r2SCAN run on monoclinic BaV₂O₆ [P2₁/c, #14] finished: average volume per atom = 13 Å³/atom
rev-vdW-DF2 run on Sr3Pb5O8 [Cm] finished: average volume per atom = 18 Å³/atom
HSE06+D3 run on monoclinic In₂AlGa₃Se₆ [Cm, #8] finished: average volume per atom = 27 Å³/atom
HSEsol run on CsRbPdSe2 [C2/m] finished: average volume per atom = 30 Å³/atom
SevenNet-l3i5 (machine-learned potential) run on orthorhombic MoZr₃O₈ [C222, #21] finished: average volume per atom = 15 Å³/atom
SevenNet-0 (machine-learned potential) run on LiLaO2 [P4/nmm] finished: average volume per atom = 15 Å³/atom
PBEsol run on monoclinic CsTiTe₂ [C2/c, #15] finished: average volume per atom = 40 Å³/atom
PBEsol run on trirutile WV₂O₆ finished: average volume per atom = 10 Å³/atom; vs experiment: volume = 10.55 Å³/atom (diffraction)
PET-MAD-S 1.6 (machine-learned potential) run on cubic Mg₂RuH₆ [Fm-3m, #225] finished: average volume per atom = 8 Å³/atom
OFR2 run on Mg12Zn2AlGa [P4/mmm] finished: average volume per atom = 20 Å³/atom
SevenNet-0 (machine-learned potential) run on trigonal BaV₂CoO₈ [P-3, #147] (remark: doubtful: it relaxed to a cell whose proportions differ from the given one's by over 8%) finished: average volume per atom = 14 Å³/atom
PBEsol run on hexagonal CoZn₈ [P-62m, #189] finished: average volume per atom = 14 Å³/atom
r2SCAN run on monoclinic Hf₄NbMoC₄N₂ [C2, #5] finished: average volume per atom = 12 Å³/atom
PET-OMat-S (machine-learned potential) run on rhombohedral SrTiO₃ [R-3, #148] finished: average volume per atom = 14 Å³/atom; vs experiment: SrTiO3 (Pm-3m): volume = 11.85 Å³/atom (diffraction)
r2SCAN run on Ca2La2Pd2CuAg [Cm] finished: average volume per atom = 25 Å³/atom
SevenNet-0 (machine-learned potential) run on orthorhombic PtAg₂Hg₂Cu₃ [Pmmm, #47] finished: average volume per atom = 16 Å³/atom